Computed values

Experimentally, unstrained SiC (4H, P63mc) has a band gap of 3.3 eV (indirect). HSE06 hybrid DFT predicts that 4H-silicon carbide (#186) (+4.5% [0001]/[1-100] shear strain) has a theoretical E$_{g}$ of 2.88 eV.
As measured, unstrained CdSnP2 (chalcopyrite, I-42d) has a band gap of 1.17 eV (298 K, direct). HSE06 hybrid DFT gives chalcopyrite cadmium tin phosphide (+1.5% [110]/[001] shear strain) a theoretical E$_{g}$ of 1.14 eV.
DD-r2SCANH predicts that SrMg$_{3}$SnN$_{4}$ (#8) (ε$_{biax}$ = +0.75% in the (001) plane) has a theoretical E$_{g}$ of 2.62 eV.
vdW-DF3-opt1 gives La$_{4}$AsPBr$_{4}$ (#12) a theoretical E$_{g}$ of 0.00 eV.
Measurements on CaMoO4 (I41/a) find a band gap of 4.5 eV (tetragonal scheelite, single crystal, optical absorption). evGW@r2SCAN gives scheelite-type calcium molybdate (#88) a theoretical E$_{g}$ of 6.29 eV.
r2SCAN0 predicts that In$_{4}$PAs$_{2}$Sb (#115) has a theoretical E$_{g}$ of 1.12 eV.
HSE06 hybrid DFT gives GaAlN$_{2}$ (#129) (ε$_{biax}$ = +1.6% in the (001) plane, all other strains zero) a theoretical E$_{g}$ of 3.05 eV.
TPSS gives NbSn$_{3}$S$_{8}$ (#164) (under 2 GPa) a theoretical E$_{g}$ of 0.00 eV.
HSE06 hybrid DFT predicts that Nb$_{5}$Hf (#12) (uniaxial strain ∥ [100]: -1.5%) has a theoretical E$_{g}$ of 0.00 eV.
HSE06+D3(BJ) gives GaAlTeS$_{2}$ (#36) a theoretical E$_{g}$ of 1.53 eV.
As measured, unstrained As2Se3 (phase not stated) has an optical gap of 1.78 eV (single crystal, 298 K, photon energy where absorption coefficient is 100 cm-1). TASK gives As2Se3 (C2/m) (-1% uniaxial strain along [010]) a theoretical E$_{g}$ of 1.07 eV.
r2SCAN+D3(BJ)-ATM gives Ti2Ta2SeS (Imma) a theoretical E$_{g}$ of 0.00 eV.